At the r2SCAN+rVV10 level, MnTe2 (manganese telluride) (Cmce, orthorhombic) (-1.6% isotropic strain within the (001) plane) shows a DOS within ~0.2 eV of E_F of 0.431 states/eV per atom, a spin polarization near E_F of 65.10 %, a maximum spin magnetic moment on a single atom of 3.630 μ_B, an energy relative to the unstrained structure of 2.750 meV atom⁻¹ and an average in-plane stress (tensile positive) of -0.771 GPa. Experiment gives unstrained MnTe2 (pyrite, Pa-3) an ordered moment of 5 μB (for Mn). At the SevenNet-l3i5 (machine-learned potential) level, TaNb2 (Cmmm) shows a lowest optical phonon frequency at Γ (imaginary shown as negative) of 79.74 cm^-1. At the PBEsol level, Cu2Ga2S3Te (C2, monoclinic) shows a calculated smallest valence-to-conduction band gap at the same k-point of 0.582 eV. According to TPSS, cubic perovskite KNiF3 (+1.5% isotropic strain within the (001) plane) has a calculated bandgap of 2.04 eV. In experiments on unstrained KNiF3 (cubic perovskite, Pm-3m), the band gap is 6.2 eV (approximate value). According to r2SCAN+rVV10, W2VTe4Se2 (P3m1, trigonal) has a maximum spin magnetic moment on a single atom of 1.268 μ_B. According to HSE06+D3(BJ), Sr2NiO2Br2 (I4/mmm, tetragonal) (FM state) (remark: doubtful: the run may have ended in a false, metastable or unconverged electronic or spin state) has a maximum spin magnetic moment on a single atom of 0.002 μ_B. According to rVV10, IrSnSe4 (P2/m) (remark: without LO-TO splitting) has a maximum zone-center phonon frequency (no LO-TO splitting) of 203 cm^-1. At the LDA level, the Mo-Cr-Pt compound MoCrPt6 (P4/mmm, tetragonal) shows a DOS within ~0.2 eV of E_F of 0.957 states/eV per atom, a spin polarization near E_F of 42.60 %, a maximum spin magnetic moment on a single atom of 2.862 μ_B, a spin-orbit-induced magnetic anisotropy energy (positive for an easy axis) of 0.138 meV atom⁻¹, a magnetocrystalline anisotropy constant K (K > 0 for an easy axis) of 1.495 MJ/m³ and an orbital moment of the most magnetic element of 0.099 μ_B. At the rVV10 level, SiBr4 (C2/c, monoclinic) (P = 8 GPa) shows a calculated bandgap of 3.38 eV. At the r2SCAN level, BeAs2 (C2/c) (+1.6% biaxial strain in the (001) plane) shows a V/N of 19.3 Å³ per atom. At the LDA level, the Y-Cr-Pt compound YCrPt6 (P4/mmm, tetragonal) (remark: doubtful) shows a spin-orbit-induced magnetic anisotropy energy (positive for an easy axis) of 0.071 meV atom⁻¹ and a magnetocrystalline anisotropy constant K (K > 0 for an easy axis) of 0.743 MJ/m³. According to PBEsol, NaO4Cl (P4_2/nmc, tetragonal) has a V/N of 14.1 Å³ per atom. As measured, NaO4Cl (Cmcm) has a volume of 13.58 Å³/atom (diffraction).